Computed values

- ScAl₂N₃ in P6₃mc: HSE06 hybrid DFT theoretical minimum vertical band gap 4.553 eV
- MgZn2S3 in P3m1: DFT (PBEsol) wavenumber of the lowest-lying optical phonon at the Brillouin zone centre (negative if imaginary) 30.59 cm^-1, direction-averaged optical dielectric constant 5.362, directionally averaged long-wavelength refractive index 2.316, Δn (n_e − n_o) -0.027
- WZ indium(III) phosphide: SevenNet-0+D3(BJ) (machine-learned potential) volume 25.4 Å³ per atom; vs measured: InP (F-43m): volume = 25.27 Å³/atom (diffraction)
- Sr2Mg9Gd2Au7 in P-4m2: PBE+U ΔE_f -0.50 eV per atom
- La (lanthanum) in I4/mmm: r2SCAN+SOC (remark: doubtful: the cell is unstable against strain in DFT) elastic stiffness c11 17.65 GPa, elastic stiffness c12 47.96 GPa, elastic stiffness c13 14.35 GPa, elastic stiffness c33 28.94 GPa, elastic stiffness c44 12.04 GPa
- rock-salt LaS in Fm-3m: DFT (PBEsol) DOS within ~0.2 eV of E_F 0.540 states/eV per atom, mean Fermi velocity ⟨v_F⟩ 7.327 10⁵ m/s, Voigt–Reuss–Hill shear modulus 43.05 GPa, E_VRH 111.5 GPa, elastic stiffness c11 221.7 GPa, elastic stiffness c12 24.74 GPa
- WReSe4 in P-6m2, at 1 GPa: r2SCAN+rVV10 DOS within ~0.2 eV of E_F 0.375 states/eV per atom, near-E_F spin polarization 57.23 %, largest local magnetic moment (spin contribution) 0.792 μB
- Sn₂V₄C₃Ge₃ in P3m1, on the lattice of Sn2Si4C3Ge3: rev-vdW-DF2 DOS within ~0.4 eV of E_F 0.853 states/eV per atom, near-E_F spin polarization 17.11 %, largest local magnetic moment (spin contribution) 1.941 μB
- Sb2Te3, sheet, +0.5% biaxial strain in its plane: r2SCAN meta-GGA theoretical minimum vertical band gap 1.089 eV
- h-MgO in P63/mmc, -2.4% biaxial strain in the (11-20) plane, other dimensions held: PET-OMat-S (machine-learned potential) wavenumber of the lowest-lying optical phonon at the Brillouin zone centre (negative if imaginary) 289.4 cm^-1
- Sr₂HfRuO₆ in P4/mbm: PET-MAD-S 1.6 (machine-learned potential) volume 12.8 Å³ per atom
- RbLuSe₂ in R3̄m, +1.5% uniaxial strain along [0001]: HSE06 hybrid DFT theoretical E_g 2.88 eV
- WMoTe₄, nanosheet, -1.6% biaxial strain in its plane: DFT (PBE) energy relative to the unstrained structure 6.657 meV atom⁻¹, mean in-plane stress (σ_xx + σ_yy)/2 (negative in compression) -1.772 N/m
- PbGeTe₂ in C2/m, on the lattice of SnGeTe2: DFT (PBE) theoretical E_g 0.40 eV
- TiWRuAl2 in I4mm, +1% uniaxial strain along [100]: MACE-MPA-0 (machine-learned potential) energy relative to the unstrained structure 0.879 meV atom⁻¹, uniaxial stress (+ tensile, − compressive) 1.878 GPa
- WMoS₄ in P6̄m2, -1.2% biaxial strain in the (0001) plane: PBE+D3(BJ) ε_⊥ (normal to the (0001) plane) 0.411 %
- hcp niobium metal: PET-OMat-S (machine-learned potential) (remark: without LO-TO splitting) highest optical phonon frequency at Γ 237 cm^-1
- RbCuMnN₂ in P4̄m2: WC DOS within ~0.2 eV of E_F 0.400 states/eV per atom, near-E_F spin polarization 88.75 %, largest local magnetic moment (spin contribution) 2.642 μB
- SnGeN₂ in R3m: HSE06 hybrid DFT theoretical E_g 1.51 eV
- Al (aluminum) in Fm3̄m: r2SCAN meta-GGA volume 15.9 Å³ per atom; vs measured: volume = 16.60 Å³/atom (diffraction)
- Ba₂TiPbO₆ in Fm3̄m: DFT (PBE) cell length a 8.368 Å, ρ 7.093 g/cm3, average nearest-neighbour interatomic distance 2.203 Å
- Fe₂PtNi in Pmmm, +2.4% uniaxial strain along [010]: DFT (PBEsol) cell length a 2.592 Å, b lattice parameter 3.704 Å, lattice parameter c 5.105 Å, ρ 12.38 g/cm3, average nearest-neighbour interatomic distance 2.480 Å, smallest first-neighbour distance of platinum 2.553 Å
- tetragonal dimanganese antimonide, -2.4% biaxial strain in the (001) plane: SevenNet-l3i5 (machine-learned potential) volume 15.9 Å³ per atom; vs measured: unstrained Mn2Sb (P4/nmm): volume = 18.17 Å³/atom (diffraction)
- MgCoO₂ in R3̄m: HSE06 hybrid DFT largest local magnetic moment (spin contribution) 2.625 μB